Within PBE+D3(BJ), WMoS2Se2 (Cm) (-1.5% biaxial strain in the (100) plane) (remark: doubtful) is found to have an electron band mass of 0.52 m0.
rhombohedral CaPbF4 (R-3m, rhombohedral) was studied in WC, where its lowest zone-center optical phonon frequency (negative if imaginary) equals 87.90 1/cm.
orthorhombic Ca2Hf2SiCl5 (Immm, orthorhombic) was studied in DFT (PBEsol), where its formation energy equals -1.57 eV atom⁻¹.
As measured, unstrained BN (P63/mmc) has a volume of 9.04 Å³/atom (diffraction). hexagonal BN (+2.4% uniaxial strain along [1-100]) was studied in r²SCAN+rVV10, where its average volume per atom equals 9.0 A^3/atom.
Within PET-OMat-S (machine-learned potential), a freestanding sheet of HfTiSe4 (on the lattice of HfZrSe4) (remark: without LO-TO splitting) is found to have a highest Γ-point phonon frequency of 242 1/cm.
When unstrained C (Fd-3m) is measured, the volume is 5.67 Å³/atom (diffraction). Within Tersoff (force field), cubic C (Fd-3m, cubic) (+1% biaxial strain in the (001) plane) is found to have an average volume per atom of 5.8 A^3/atom.
tetragonal BaH2GeO4 (I-42d, tetragonal) was studied in DFT (PBEsol), where its electron band mass equals 0.42 m0.
Within DFT (PBEsol), HfGe2SiO8 (Pm) (on the lattice of HfSn2SiO8) is found to have an average nearest-neighbor distance of 1.945 angstrom and an average distance from the Ge site to its 6 nearest neighbors of 2.001 angstrom.